First-principles data

Crystal; Symmetry; Case; Theory; Result; observed
NbReS₂Te₂; #44; -; PET-MAD-S 1.6 (machine-learned potential); formation energy -0.70 eV per atom; -
CaNiAsN; #129; Ba_{Ca} defect, site fraction 1/8; DFT (r2SCAN); "a-axis length 3.740 angstrom; unit-cell parameter c 8.690 angstrom; avg. dopant–NN distance (5 neighbors) 2.745 angstrom; volume change per atom 2.965 %"; -
Ir3Al4; R-3m; (0001) surface, 13.5 Å film; DFT (r2SCAN); vacuum work function 4.55 eV; -
Y₈P₃S₄; #12; V_{Y}⁰ defect (next to 2 P and 3 S), simulation box of 30 atoms; DFT (r2SCAN); "mean radial displacement of the defect's first coordination shell (positive outward) 0.025 angstrom; largest displacement magnitude among host-lattice atoms 0.074 angstrom"; -
Mn₃Ga₂Al₂; #12; -; PBEsol+DMFT; "highest long-lived on-site d-electron moment in the paramagnetic (PM) phase 2.815 Bohr magnetons; largest instantaneous d-shell magnetic moment 3.144 Bohr magnetons"; -
Ba₆RhSb₂; #157; Rhᵢ⁰ defect, simulation box of 27 atoms; DFT-PBEsol; largest displacement magnitude among host-lattice atoms 1.276 angstrom; -
LaPdNiSb₂ (100); #129; thickness t = 4.6 Å; r2SCAN+rVV10; vacuum work function 4.21 eV; -
TiPtGa; #194; -; DFT (r2SCAN); "a-axis length 4.375 angstrom; unit-cell parameter c 5.512 angstrom; ρ_calc 11.36 g cm⁻³; mean nearest-neighbor separation 2.603 angstrom; closest atom–atom distance 2.526 angstrom"; -
KAgC₂; #123; Ag_{K}⁰ defect, simulation box of 32 atoms; DFT (r2SCAN); "mean radial displacement of the defect's first coordination shell (positive outward) -0.276 angstrom; largest displacement magnitude among host-lattice atoms 0.667 angstrom"; -
SiC; P3m1; -; DFT (LDA); "calculated widest band gap in the vicinity of the Fermi level 1.778 eV; calculated energy gap between occupied and unoccupied states 1.778 eV"; SiC (4H, P63mc): band gap = 3.2 eV (scanning tunnelling spectroscopy)
Hf₂NbWC₄ (010); #12; thickness t = 7.9 Å; TASK; vacuum work function 2.91 eV; -
ZrPd6Bi; P4/mmm; Sb substituting for Bi, 1 in 4; DFT (r2SCAN); ΔE_sub -0.58 eV; -